DFT results

| Formula | Space group | Case | Theory | V/N [A^3/atom] | experimental value |
|---|---|---|---|---|---|
| LaPt₂AlSi | P4/nmm | - | MACE-MPA-0 (machine-learned potential) | 19.2 | - |
| LaCeCu₂Sn₂ | P3̄m1 | 1 + 1 superlattice | SevenNet-0 (machine-learned potential) | 24.0 | - |
| ordered ZnS₀.₅Te₀.₅ | P4̄m2 | - | PET-OMat-S (machine-learned potential) | 24.7 | - |
| PdAuBi8 | C222 | - | r2SCAN | 29.3 | - |
| BaLaSi₄ | P6/mmm | - | PBEsol | 22.7 | - |
| YTiC₄ | Pmmm | - | PBE | 9.6 | - |
| Sb3AlAs2P2 | Pm | 2 + 2 superlattice | PBE | 24.1 | - |
| TaNbC | P3m1 | - | SevenNet-0 (machine-learned potential) | 14.2 | - |
| CdAg | P6̄m2 | 3 + 3 superlattice | PET-MAD-S 1.6 (machine-learned potential) | 19.1 | CdAg (Pm-3m): volume 18.46 Å³/atom (diffraction) |
| AgGaSTe | P3m1 | - | PET-OMat-S (machine-learned potential) | 22.0 | - |
| ordered AlSb₀.₅As₀.₅ | P4̄m2 | 2 + 2 superlattice | PET-OMAD-S (machine-learned potential) | 25.9 | - |
| In3AlN2Sb2 | Pmm2 | - | PBEsol | 21.9 | - |
| ordered Ta₀.₅Nb₀.₅C | P321 | - | PBEsol | 11.9 | - |
| rhombohedral antimony | - | - | PET-MAD-S 1.6 (machine-learned potential) | 31.7 | volume 29.99 Å³/atom (78 K, diffraction) |
| CsSnClIBr | Pmmm | 2 + 2 superlattice | PBEsol | 38.4 | - |
| NbReP₂ | Pmm2 | - | PBEsol | 14.6 | - |